Simulation summary

When a (103)-oriented Bi$_2$Ce$_3$S surface [#71] is calculated with r²SCAN, the surface energy is 0.52 J m⁻².

We ran r²SCAN on Ti$_3$O [#163] and found that its net magnetization is 0.00 μB/atom.

When Dy4Cd [I4/mmm] is calculated with GGA-PBEsol, the incompressibility is 49 GPa.

When the (001) surface of Hf3Ge2 [P4/mbm] (slab: large) is calculated with RPBE, the RPBE-calculated chlorine adsorption energy ΔE_Cl* is -2.92 eV.

We ran r²SCAN, from the Fermi surface on Mn3Co4Ga [I4/mmm] and found that its mean intraband plasma frequency is 2.87 eV.

When Ho$_5$BTe$_4$ [#12] is calculated with r²SCAN, the formation energy from the elements is -1.37 eV per atom.

When ZrS5 [Cmcm] is calculated with rev-vdW-DF2, the net magnetization is 0.00 μB/atom.

When CaTi3Bi4 [P-3m1] is calculated with r²SCAN (remark: the magnetic order is undecided), the net magnetization is 0.41 μB/atom.

When Ag$_2$KPS$_4$ [#121] is calculated with r²SCAN+rVV10, the calculated E$_g$^dir is 1.87 eV.

We ran r²SCAN on Pt$_2$Ca$_2$Sb [#71] and found that its crystallographic density D$_x$ is 8.77 g/cm3, its ΔE vs. competing phases is 15 meV atom⁻¹, its atomisation energy per atom is 4.69 eV per atom and its D(E$_F$) is 0.16 per eV per atom.

We ran r²SCAN on the Cl interstitial in Ca$_4$Ni$_3$C$_3$N$_2$ [#12] (remark: for that concentration alone) and found that its Cl binding energy (one added atom) is 1.94 eV.

We ran r²SCAN on AuCu$_6$ [#166] and found that its calculated band gap E$_g$ is 0.00 eV.

We ran HSE on Ba6WMo3O18 [R3] and found that its calculated band gap E$_g$ is 4.44 eV.

We ran the study of a defect in HSE06 (with r²SCAN+rVV10's lattice and size correction) on Cu at the Ni position in O1-NiO$_2$ [#164] and found that its depth of the defect donor level from the conduction band edge (HSE06 hybrid functional) is 2.28 eV, its HSE06 acceptor ionisation energy of the defect, measured from the top of the valence band is 1.07 eV and its HSE06 trap depth of the deepest defect level, relative to the nearest band edge is 1.07 eV.

We ran HSEsol on ScGa15Te8Se32 [I-4] and found that its V/N is 25.8 Å3/atom.

We ran r²SCAN+rVV10 on a (130)-oriented Sc$_4$SeS$_2$ surface [#63] and found that its work function φ is 2.95 eV.

We ran HSE on CoBa$_2$O$_4$ [#62] and found that its calculated band gap E$_g$ is 3.20 eV.

We ran r²SCANh on ordered Mg$_{0.25}$Zn$_{0.75}$O [#8] and found that its calculated band gap E$_g$ is 2.74 eV. In the lab, Mg0.25Zn0.75O (alloy, P63mc) shows a band gap of 3.83 eV (film, optical absorption).

When a (100)-oriented Al$_{47}$RhSc$_{16}$ surface [#139] is calculated with r²SCAN, the surface energy is 1.57 J m⁻².

We ran r²SCAN on RbNdZnSe3 [Cmcm] (remark: 4f moments left out) and found that its net magnetization is 0.00 μB/atom.

When chalcopyrite GaCuTe$_2$ (temperature: 300, doping: 20) is calculated with r²SCAN, the complexity factor N$_v$*K* at an electron doping level of 10²⁰ cm⁻³ and T = 300 K is 4.0, the peak σS² along the most favorable axis relative to σS² along the least favorable axis at equal n-type doping (300 K) is 1.3, the complexity factor (p-type, 10²⁰ carriers/cm³, 300 K) is 1.7 and the ratio of the maximum p-type power factor along the best axis to the worst-axis power factor at the same carrier concentration and 300 K is 1.0.

We ran r²SCAN+rVV10 on RbCu3S2 [P-3m1] and found that its crystallographic density D$_x$ is 3.94 g/cm3, its ΔE vs. competing phases is 20 meV atom⁻¹ and its atomisation energy per atom is 3.80 eV per atom.

When In$_3$ScO$_6$ [#206] is calculated with r²SCAN, the formation energy from the elements is -2.32 eV per atom.

When a (110)-oriented Sc$_2$Y$_2$O surface [#123] is calculated with r²SCAN, the surface energy is 1.17 J m⁻².